Computed values

formula, space group, case, expt., functional, remark, result
half-Heusler HfPtSn, -, -, -, LAK, -, formation energy from the elements -1.0 eV atom⁻¹
perovskite YTiO₃, "Pnma, orthorhombic", -, "highest zone-centre phonon 650 cm⁻¹ (single crystal, 80 K, polarized Raman scattering)", rev-vdW-DF2, without LO-TO splitting, highest-frequency Γ mode without LO–TO splitting 532 cm-1
Mn₂Mo₃O₈, "P6₃mc, hexagonal", -, -, rev-vdW-DF2, -, formation energy from the elements -1.9 eV atom⁻¹
karrooite (MgTi₂O₅), "Cmcm, orthorhombic", -, "formation enthalpy -2509 kJ/mol (298 K, NIST-JANAF thermochemical tables)", r2SCANh, -, formation energy from the elements -3.3 eV atom⁻¹
A15 Nb₃Pb, -, -, formation enthalpy -41.6 kJ/mol (high-temperature direct synthesis calorimetry), AM05, -, formation energy from the elements 0.1 eV atom⁻¹
RhGe, Pnma, -, volume 15.01 Å³/atom (diffraction), r²SCAN, -, volume per atom 15 Å3/atom
vacancy-ordered double perovskite Cs₂SnBr₆, -, based on the r²SCAN-rVV10 crystal structure, -, LC-ωPBE, -, theoretical Eg 7.3 eV
AlB2-type LuB₂, "P6/mmm, hexagonal", -, -, "PET-MAD (a learned potential that was trained on r2SCAN), at its own relaxed structure and not DFT's", -, formation energy from the elements -0.8 eV atom⁻¹
K₃B₆O₁₀Cl, "R3m, rhombohedral", -, -, PBE0, -, theoretical Eg 7.7 eV
hauerite (MnS2), Pa-3, -, volume 18.76 Å³/atom (diffraction), PBE, -, volume per atom 18 Å3/atom
RbPSe₆, "Pca2₁, orthorhombic", based on the r²SCAN-rVV10 crystal structure, -, HSE06, -, theoretical Eg 2.7 eV
zinc-blende AlP, -, -, "refractive index 3 (zincblende, 298 K)", HSEsol, "of the electrons alone, at long wavelengths", RI 2.70; birefringence 0.000